ordered Mg0.75Cd0.25F2 (Cmmm), under uniaxial strain of +3% in the [100] direction by vdW-DF → electron effective mass m* 0.58 m_e
TaSSe (P-6m2) by PBE+D3(BJ) → heat of formation -0.98 eV per atom
Ni2Cu2N (P4/mmm), +1.6% uniaxial strain along [110] by DFT-HSE06 → maximum site-projected spin moment 0.942 μ_B
RuAl2 (I4/mmm) by MACE-MPA-0 (machine-learned potential) (remark: without LO-TO splitting) → highest-frequency Γ mode without LO–TO splitting 419 cm^-1
Rh (Fm-3m), at 12 GPa by DFT-PBE → theoretical band gap E_g 0.00 eV; vs observed: Rh (Fm-3m) at ambient pressure: band gap = 0 eV (a metal, no gap)
TiMoS4 (P-6m2) by r2SCAN+rVV10 → DOS(E_F) 0.169 states/eV per atom
MnB2 (P6/mmm), +3% biaxial strain parallel to (0001) by DFT (LDA) → net magnetic moment μ 0.00 Bohr magnetons per atom; vs observed: unstrained MnB2 (P6/mmm): saturation moment per atom = 0.19 μB (per Mn atom, corrected for Mn3B4 impurity)
PdPtSn2 (Pmn21), +1.5% shear strain between [010] and [100] by DFT-PBEsol → electronic density of states near the Fermi level (within about 0.2 eV) 0.249 states/eV per atom, strain energy 1.093 meV/atom, shear stress component 1.210 GPa
CuSbF4 (Cmmm), at 12 GPa by DFT-PBE → cell volume per atom 13.4 A^3/atom
Mg3Sn2O5 (I4/mmm) by DFT-PBE → cell volume per atom 15.1 A^3/atom
ScPbSe2I (I-4m2) by DFT (LDA) → theoretical minimum direct energy gap 1.024 eV
Ba2FeI6 (Fm-3m) by DFT (LDA) → theoretical density 6.213 g/cm³, average nearest-neighbour interatomic distance 2.812 Å, lattice parameter along the a axis 10.53 Å, average Ba-site bond length (12 nearest neighbors) 3.723 Å
wurtzite InSb (P63mc) by PBE0 → theoretical minimum direct energy gap 0.857 eV; vs observed: InSb (F-43m): band gap = 0.16 eV
InTe (P63/mmc) by PBEsol+D3(BJ) → cell volume per atom 33.1 A^3/atom; vs observed: InTe (Fm-3m): volume = 29.22 Å³/atom (diffraction)
Sc2PbSnO6 (P4/mmm) by SevenNet-0 (machine-learned potential) → frequency of the lowest Γ-point optical mode (negative values denote imaginary frequencies) -225.6 cm^-1
Mn6AuAlC2 (P4/mmm) by MACE-MPA-0 (machine-learned potential) → incompressibility 152 GPa
Mn2FeNi9 (Cmmm), +2% biaxial strain parallel to (001) by DFT-PBEsol → net magnetic moment μ 1.24 Bohr magnetons per atom
Sr3ZrRuO7 (I4mm) by r2SCAN+D3(BJ) → electronic density of states near the Fermi level (within about 0.4 eV) 0.175 states/eV per atom, spin polarisation near the Fermi level -85.66 %, maximum site-projected spin moment 1.191 μ_B
Pb2SnSe2Te (I4mm), under uniaxial strain of -2.25% in the [100] direction by DFT-PBEsol → strain energy 2.529 meV/atom, longitudinal stress in uniaxial tension (+) or compression (−) -1.196 GPa
FeNi (Pmmn), with the lattice vectors of PdNi by DFT-PBEsol → average nearest-neighbour interatomic distance 2.550 Å, average Fe-site bond length (12 nearest neighbors) 2.626 Å
In4GaAsSb4 (R-3m) by PET-OMAD-S (machine-learned potential) → heat of formation 0.00 eV per atom
SnSiO4 (I41md) by DFT-PBE → theoretical band gap E_g 2.27 eV
Tl2Ga2SSe3 (P3m1) by PET-OMat-S+D3(BJ) (machine-learned potential) → cell volume per atom 26.7 A^3/atom
La8Rh3Co2C12 (C2/m) by DFT-PBE → lattice parameter along the a axis 28.04 Å, b-axis lattice constant 3.886 Å, lattice parameter c 7.704 Å, interaxial angle β in the conventional cell 90.50 °